Calculated properties

Task: estimate the DFT (PBE) result for a two-dimensional structure of HfSnS₂Se₂ (uniaxial Δa/a0 = +1.5% at fixed transverse dimensions, with a the shortest lattice vector) (remark: doubtful).
Answer: work function Φ 6.00 eV

Task: estimate the vdW-DF result for hexagonal ZrReS₄ [P6̄m2] (-0.5% (0001) biaxial strain).
Answer: density of states within about 0.2 eV of the Fermi energy 0.544 states/eV per atom

Task: estimate the r2SCAN meta-GGA result for indium antimonide.
Answer: bulk modulus B 44 GPa
In experiments on it, the bulk modulus is 47 GPa (zincblende).

Q: What does PET-MAD-S 1.6 (machine-learned potential) give for Nb2CSi [R-3m] (at 5 GPa)?
A: The volume is 13.7 Å³ per atom.

Q: What does PET-OMat-S (machine-learned potential) give for rhombohedral Ga₃In₂PAs₄ [R3m]?
A: The ΔHf is -0.26 eV per atom.

Task: estimate the DFT-LDA result for orthorhombic Mg₃HgF₈ [Pmmm].
Answer: volume 12.3 Å³ per atom

Q: What does r2SCAN+D3(BJ) give for a sheet of Bi2S3 (on the lattice of Bi2Se3)?
A: The calculated smallest valence-to-conduction band gap at the same k-point is 1.593 eV.

Q: What does DFT-LDA give for CuNbO3 [R-3c]?
A: The calculated Eg is 0.38 eV.
Measurements on CuNbO3 (C2/m) find a band gap of 1.89 eV (powder, diffuse reflectance).